formula; symmetry; case; functional; remark; result; measured
Fe3Al8; C2/c; -; r2SCAN+DMFT at 600 K with a fixed double counting, paramagnetic, with an assumed rate for phonons; with mostly assumed scattering; "DMFT-calculated specific electrical resistance at 600 K 126 uOhm cm; Seebeck coefficient S at T = 600 K from dynamical mean-field theory 8.3 μV/K"; -
Mo₃Cr₂MnB₄; Pm, monoclinic; -; DFT (r2SCAN); -; ΔH_f -0.41 eV/atom; -
NiAl₂; Fm3̄m, cubic; -; DFT (r2SCAN); -; ΔH_f -0.45 eV/atom; -
Sr₂SiS₄; P2₁/m, monoclinic; -; DD-r2SCANH with spin-orbit coupling; -; computed energy band gap 4.82 eV; band gap = 4.35 eV (monoclinic P21/m, powder, diffuse reflectance)
Ti₄SnO₁₀; P1̄, triclinic; -; DFT (r2SCAN); -; atomic volume 10.8 Å³/atom; -
Nb₃SBr₄Cl₃; P3m1, trigonal; -; hybrid DFT (HSE06); -; computed energy band gap 1.61 eV; -
Ba₄Bi₃O₁₀; I4/mmm, tetragonal; -; DFT (r2SCAN); -; magnetic moment per atom 0.00 μB/atom; -
lithium niobate-type MgTiO₃; -; gap: G0W0; derived from HSE06, and from the Bethe-Salpeter equation (on r2SCAN's bands, from G0W0's gap), with any spin-orbit correction; -; spin-orbit-corrected transition energy of the lowest dipole-allowed exciton 4.95 eV; -
LaAsP4; P21/m; -; DFT (r2SCAN); -; magnetic moment per atom 0.00 μB/atom; -
MgO₂; Pa3̄, cubic; -; DFT (r2SCAN); -; atomic volume 9.4 Å³/atom; -
LiCd2GaS4; I-42m; -; DFT (r2SCAN); -; K_0 52 GPa; -
ScTi2Pb; Cmcm; -; DFT (r2SCAN); -; ΔH_f -0.21 eV/atom; -
RbCaAs; P6₃/mmc, hexagonal; temperature: 900, bands: hse06, carriers: holes, doping: 19; perturbation theory (r2SCAN); -; electronic contribution to the dielectric constant as entered in AMSET 7.1; -
LaScTeO6; P-31c; -; DFT (r2SCAN); -; K_0 134 GPa; -
Sc₄Cr₂O₉; P3̄c1, trigonal; temperature: 300; DFT (r2SCAN); without scattering by spins; "lattice thermal conductivity along the most conductive direction at 300 K (BTE, r2SCAN) 13.99 W/m·K; isotropic average of the lattice thermal conductivity tensor at 300 K without isotopic disorder (phonon Boltzmann equation, r2SCAN meta-GGA) 13.74 W/m·K; κ_ph,a (300 K, r2SCAN BTE) 13.46 W/m·K; b-axis κ_l at T = 300 K obtained by solving the BTE with the r²SCAN functional 13.46 W/m·K; lattice contribution to the c-axis thermal conductivity at 300 K from Boltzmann transport theory at the r2SCAN level 13.99 W/m·K"; -
(0001) LiSbTe₂ surface; R3̄m, rhombohedral; -; r2SCAN+rVV10; -; surface energy per unit area 0.35 J/m^2; -
Ca₂Si₅N₈; Cc, monoclinic; -; Boltzmann equation in r2SCAN; -; "Wigner coherence term as a fraction of the total lattice thermal conductivity at 300 K (r2SCAN, Boltzmann transport) 11.07 %; max-to-min anisotropy ratio of the phonon thermal conductivity at 300 K from r²SCAN BTE calculations 1.69; worst-direction phonon thermal conductivity k_ph at 300 K (Boltzmann transport, r2SCAN) 4.45 W/m·K; r2SCAN BTE mode-averaged phonon linewidth normalized by frequency at 300 K 1.28 %; orientationally averaged κ_lat at 300 K from r2SCAN 6.25 W/m·K"; -
Na2MgSn2S6; C2/m; -; hybrid DFT (HSE06); -; ΔH_f -0.94 eV/atom; -
Sc2TiO5; Cmcm; -; hybrid DFT (HSE06); -; "computed minimum vertical gap between the valence and conduction bands 5.08 eV; mass per unit volume 3.64 g/cm3; signed distance to the hull of all other phases (positive above) 7 meV/atom"; -
LaSc₂S₄; Pnma, orthorhombic; -; DFT (r2SCAN); -; atomic volume 21.2 Å³/atom; -
Ag₂MgGeO₄; Pc, monoclinic; -; hybrid DFT (HSE06); -; computed minimum vertical gap between the valence and conduction bands 2.32 eV; -
In₂BiSe; P2₁/c, monoclinic; -; r2SCAN+rVV10; -; atomic volume 32.3 Å³/atom; -
AgAlTe₂; I4̄2d, tetragonal; -; B3LYP; -; magnetic moment per atom 0.00 μB/atom; -
TaGe2; P6222; -; DFT (r2SCAN); -; "phonon-limited resistivity at 300 K along the most conductive direction (r2SCAN) 41.16 uOhm cm; resistivity anisotropy ρ_max/ρ_min (r2SCAN) 1.12; electrical resistivity due to phonon scattering at 77 K, calculated with Ziman's formula and the r2SCAN functional 7.02 uOhm cm; r2SCAN relative temperature coefficient of the electron-phonon resistivity, d(ln ρ)/dT, at 300 K 0.361 % per K; Drude momentum relaxation time at T = 300 K calculated with r²SCAN 7.3 fs; intraband plasma energy at the r2SCAN level 3.87 eV"; -
chalcopyrite-type ZnSnSb₂; -; -; DFT (r2SCAN); -; ΔH_f -0.11 eV/atom; -
Zr₄C₃N; R3̄m, rhombohedral; spin-orbit: if heavy; phonons alone in r2SCAN, at 300 K; -; "phonon-limited electrical resistivity at 300 K (r2SCAN, including any spin-orbit correction) 13.71 uOhm cm; electron λ_mfp (300 K, r2SCAN, any SOC correction applied) 16.9 nm"; -
Ta₂ZnGa₂Al₃; P4̄m2, tetragonal; -; DFT (r2SCAN); -; "mass per unit volume 8.64 g/cm3; signed distance to the hull of all other phases (positive above) 19 meV/atom; E_coh per atom 4.52 eV/atom; density of states at the Fermi energy 0.243 per eV per atom"; -
CaZnSiO4·H2O; Cc; -; DFT (r2SCAN); -; "mass per unit volume 3.35 g/cm3; signed distance to the hull of all other phases (positive above) -11 meV/atom; E_coh per atom 5.00 eV/atom"; density = 3.33 g/cm³ (clinohedrite, specific gravity of mineral)
CaMgPt; Pnma, orthorhombic; -; DFT (r2SCAN); -; atomic volume 21.6 Å³/atom; -
Mn₂Ni₅Ge; Pbam, orthorhombic; -; DFT (r2SCAN); -; ΔH_f -0.27 eV/atom; -
SrSi2B2O8; Pnma; -; hybrid DFT (HSE06); -; "phonon thermal conductivity along a at 300 K from the BTE with HSE06 force constants 5.91 W/m·K; b-axis lattice thermal conductivity at 300 K (HSE06, phonon BTE) 6.01 W/m·K; component of the lattice thermal conductivity tensor along c at 300 K (DFT-HSE06, BTE) 5.20 W/m·K; Λ_50 at 300 K (phonon BTE, HSE06) 40.4 nm; average isotopically pure lattice thermal conductivity at 300 K (BTE, HSE06) 5.84 W/m·K; 4-phonon scattering normalised by total scattering for heat-transporting modes at 300 K (phonon Boltzmann equation, HSE06 hybrid DFT) 10.1 %"; -
In11Se16; P-4m2; (001) surface; DFT (r2SCAN); -; surface energy per unit area 0.22 J/m^2; -